## CuInSnSe4 in Imma
MACE-MPA-0 (machine-learned potential) results
average volume per atom: 24.8 Å^3/atom

## In4ZnP4Se in No. 160, biaxial ε_∥ = +2.4%, (0001) plane
hybrid DFT (HSE06) results
average volume per atom: 26.1 Å^3/atom

## SrBaNa2B2O6 in No. 12, C2/m ordering, 40% unlike pairs
DFT (r2SCAN) results
average volume per atom: 12.8 Å^3/atom

## Ni3Pt4Cu in P4/mmm
CHGNet 0.3.0 (machine-learned potential) results
average volume per atom: 13.5 Å^3/atom

## Mn3SnN in Cmcm
DFT (r2SCAN) results
remark: doubtful: it relaxed to a cell whose proportions differ from the given one's by over 8%
average volume per atom: 14.4 Å^3/atom

## Hf3MgN4 in No. 139, +1.5% [001] uniaxial strain
mBEEF results
average volume per atom: 11.1 Å^3/atom

## Co4FeV3 in No. 139, at p = 7.5 GPa
DFT-PBEsol results
average volume per atom: 10.6 Å^3/atom

## Ga5In2P6Sb in No. 160, biaxial ε_∥ = +0.75%, (0001) plane
DFT (r2SCAN) results
average volume per atom: 23.2 Å^3/atom

## Hg4Au in No. 139
hybrid DFT (HSE06) results
average volume per atom: 22.9 Å^3/atom

## WCaO4 in No. 88, biaxial ε_∥ = +2%, (100) plane
DFT (r2SCAN) results
average volume per atom: 13.4 Å^3/atom
lab value: unstrained WCaO4 (I41/a): volume = 13.03 Å³/atom (diffraction)

## ZnScInO4 in No. 160
DFT (r2SCAN) results
average volume per atom: 12.7 Å^3/atom

## CuMgSTe in No. 123
DFT (r2SCAN) results
average volume per atom: 20.0 Å^3/atom

## PtCaP in No. 26
HSE03 results
average volume per atom: 19.8 Å^3/atom

## NiCo4WSi9 in No. 160
DFT-PBEsol results
average volume per atom: 12.9 Å^3/atom

## Ru6TiSi5 in No. 65, +0.5% [010] uniaxial strain
DFT (r2SCAN) results
average volume per atom: 12.7 Å^3/atom

## SnGe11 in C222
DFT-PBEsol results
average volume per atom: 23.9 Å^3/atom

## ordered CdS0.5Se0.5 in No. 66
SevenNet-0 (machine-learned potential) results
average volume per atom: 22.3 Å^3/atom

## Sr2AgAuO4 in C2/m
DFT (r2SCAN) results
average volume per atom: 15.7 Å^3/atom

## Ni3CuIr4 in No. 42
DFT (r2SCAN) results
average volume per atom: 12.7 Å^3/atom

## Ni2Ge in P63/mmc
DFT (r2SCAN) results
average volume per atom: 11.5 Å^3/atom

## GaCd2AgS4 in No. 6
PET-MAD-S 1.6 (machine-learned potential) results
average volume per atom: 23.8 Å^3/atom
lab value: GaCd2AgS4 (Pmn21): volume = 23.30 Å³/atom (293 K, diffraction)

## SnIn2Ni6Sb in No. 187
PET-OMat-S (machine-learned potential) results
average volume per atom: 15.8 Å^3/atom

## Sr2CaPBi in No. 123, at p = 6 GPa
PET-OMAD-S (machine-learned potential) results
average volume per atom: 30.5 Å^3/atom

## V3B2 in No. 127, biaxial ε_∥ = -1.6%, (001) plane
DFT-PBEsol results
average volume per atom: 9.5 Å^3/atom
lab value: unstrained V3B2 (P4/mbm): volume = 10.02 Å³/atom (diffraction)

## Ge6SSe4Te in No. 8
PET-OMAD-S (machine-learned potential) results
average volume per atom: 22.4 Å^3/atom

## AlGa3P2SbAs in No. 1, at p = 2 GPa
DFT (r2SCAN) results
average volume per atom: 22.3 Å^3/atom

## cubic MnLaO3
WC results
average volume per atom: 11.4 Å^3/atom
lab value: MnLaO3 (Pnma): volume = 12.14 Å³/atom (diffraction)

## Al4Ni2IrRu in No. 25, biaxial ε_∥ = +1.5%, (001) plane
DFT-PBEsol results
average volume per atom: 12.8 Å^3/atom

## PtCu3Al6 in P3m1, +2.4% biaxial strain in the (0001) plane
DFT (r2SCAN) results
average volume per atom: 15.5 Å^3/atom

## InAg6Cu2 in No. 71
DFT (r2SCAN) results
average volume per atom: 16.5 Å^3/atom

## Ga2K2IBr5 in No. 1
DFT (r2SCAN) results
average volume per atom: 34.8 Å^3/atom

## Al5Ni in No. 164
MS0 results
average volume per atom: 14.9 Å^3/atom